DFT results

* Er7FeI12 (R-3): r2SCAN+rVV10 other spins edge below the valence band top 0.12 eV, other spins edge above the conduction band bottom 0.13 eV
* MnAlB (C2/m): r²SCAN formation energy -0.19 eV/atom
* LaFeRhGe2 (I-4m2): HSE06 calculated band gap 0.00 eV
* MoNdBO₆ (P2₁/c): r²SCAN (remark: 4f levels left out) calculated least direct gap 4.21 eV
* YAg₂SnS₄ (yttrium silver tin sulfide) (I4̄m2): r²SCAN states at the Fermi level 0.24 per eV per atom
* FrUCl₆ (francium uranium chloride) (R3̄m): r2SCAN+U electron mass (in the ab plane) 12 m_e, electron mass (along c) 6.0 m_e
* NiTiP₂O₈ (P2₁/m): HSE06 calculated band gap 4.18 eV
* Sr₃Al₂Si₃ (strontium aluminum silicide) (Cmcm): r²SCAN nearest neighbours (Si–Si) 2.35 Å, nearest neighbours (Al–Si) 2.52 Å, nearest neighbours (Sr–Si) 3.19 Å
* Bi₂NaSb₃O₁₁ (Pn3̄): r²SCAN volume 12.7 Å³/atom; vs experimental value: volume = 12.58 Å³/atom (293 K, diffraction)
* Ni₅Ir₃ intermetallic (Cmmm), 193Ir Mössbauer parameters: r²SCAN mean isomer shift against Ir metal 0.77 mm/s
* CaSn₂Te₃ (calcium tin telluride) (Immm): r2SCAN+rVV10 bulk modulus 45 GPa
* rutile-type iridium dioxide: r²SCAN shear modulus 109 GPa, Young's modulus 290 GPa, Poisson ratio 0.34, density 11.7 g/cm³, hydrostatic bulk modulus 292 GPa, universal anisotropy index 3.4; vs experimental value: density = 11.7 g/cm³ (tetragonal, 298 K)